First-principles data

Calculations on PdRhYLa (#38) with GGA-PBEsol yield a heat of formation of -0.77 eV per atom.

Calculations on Ni₂PtPdGeSi (#99) (under uniaxial strain of -2.4% in the [110] direction, other dimensions fixed) with GGA-PBEsol yield a frequency of the lowest Γ-point optical mode (negative values denote imaginary frequencies) of 94.86 cm-1.

Calculations on Ba2WO5 (Pnma) (+2% uniaxial strain along [001]) with GGA-PBEsol yield a static relative permittivity of 55.5.

Experiment gives TiSe2 (P-3c1) a band gap of 0.11 eV (film, 2 layers, 10 K, ARPES). With r²SCAN, we obtain for TiSe2 (Pbcn) (-0.8% biaxial strain in the (001) plane) (remark: doubtful: the gap is so narrow that the bands may be crossed or inverted) a calculated minimum direct band gap of 0.218 eV.

Calculations on AlBiF₆ (#148) with HSE yield a frequency of the lowest Γ-point optical mode (negative values denote imaginary frequencies) of 76.45 cm-1.

Calculations on ScRbGeCl₆ (#149) with MACE-MPA-0 (machine-learned potential) yield a frequency of the lowest Γ-point optical mode (negative values denote imaginary frequencies) of -25.90 cm-1.

Calculations on Ag₃SO₄F (#215) (at a pressure of 4 GPa) with PET-MAD-S 1.6 (machine-learned potential) (remark: without LO-TO splitting) yield a maximum zone-center phonon frequency (no LO-TO splitting) of 1041 cm-1.

With PBEsol+D3(BJ), we obtain for YTeF (#186) a compression modulus of 67 GPa.

With HSE, we obtain for ZnCa₂O₃ (#62) (remark: without LO-TO splitting) a maximum zone-center phonon frequency (no LO-TO splitting) of 578 cm-1.

Calculations on AgPtCd₂ (#123) with LDA (remark: doubtful) yield a ⟨v_F⟩ of 9.304 10⁵ m/s.

Calculations on Ag3NO3S (R3c) with r2SCAN+rVV10 (remark: doubtful) yield a hole effective mass (harmonic mean over directions) of 2.176 m0.

Calculations on PtHfSi (#216) (uniaxially strained by +1% along [001]) with MGGAC yield a calculated band gap E_g of 1.29 eV.

With r²SCAN, we obtain for W₄ZrSc (#216) ((111) biaxial strain, ε = -1.5%) a volume per atom of 18.1 A^3/atom.

Calculations on IrPdCuGa (F-43m) with r2SCAN+rVV10+SOC yield a heat of formation of -0.33 eV per atom.

With MACE-MPA-0 (machine-learned potential), we obtain for Cu2NiSiO4 (P2/m) (-1.6% uniaxial strain along [001]) a frequency of the lowest Γ-point optical mode (negative values denote imaginary frequencies) of 101.2 cm-1.

Calculations on orthorhombic nickel germanide (uniaxially strained by +3% along [010]) with HSE yield a density of states N(E) averaged over approximately E_F ± 0.2 eV of 0.193 states/eV per atom and a uniaxial stress (tension positive) of 3.847 GPa.

Calculations on Ga₂Al₅As₅Bi₂ (#160) with optB88-vdW yield a density of states N(E) averaged over approximately E_F ± 0.4 eV of 0.103 states/eV per atom.

With GGA-PBEsol, we obtain for Ga₃In₄P₂As₅ (#160) a second-order elastic constant C44 of 29.02 GPa, a ν_VRH of 0.279, an empirically predicted hardness H_V of 4.869 GPa, a longitudinal sound velocity v_l (polycrystalline) of 4.484 km s⁻¹, a transverse elastic wave velocity in the polycrystal of 2.481 km s⁻¹ and a Debye temperature Θ_D from the average sound velocity of 281.4 K.

Calculations on Ga₂PdPtZr₂ (#187) with mBEEF yield a calculated band gap E_g of 0.00 eV.

With optB88-vdW, we obtain for Ni2AuZn3 (P4/mmm) a density of states N(E) averaged over approximately E_F ± 0.2 eV of 0.415 states/eV per atom.

With r²SCAN, we obtain for AgBa₂RbBr₆ (#146) a volumetric mass density of 3.942 g cm⁻³, a mean nearest-neighbour distance of 3.036 Å, a lattice parameter a of 8.059 Å, a lattice constant c of 21.29 Å and a mean Rb-site bond distance (CN = 6) of 3.398 Å.

Calculations on Ba2SrSb2 (P-3m1) with GGA-PBEsol yield a shear modulus (VRH average) of 12.66 GPa, a Young's modulus (Voigt–Reuss–Hill average) of 33.17 GPa, a second-order elastic constant C11 of 48.07 GPa, a second-order elastic constant C12 of 25.48 GPa and a second-order elastic constant C13 of 17.63 GPa.

Calculations on Cu₄WHf (#216) (same cell size and shape as HfWZn₄) with HSE03 yield a calculated band gap E_g of 0.00 eV.

Calculations on Al₂InP₂As (#8) with PET-OMAD-S (machine-learned potential) yield a frequency of the lowest Γ-point optical mode (negative values denote imaginary frequencies) of 72.64 cm-1, an average lattice thermal conductivity at 300 K of 19.69 W/m·K and a Tr(κ_L)/3 at 300 K with zero isotopic mass variance of 19.72 W/m·K.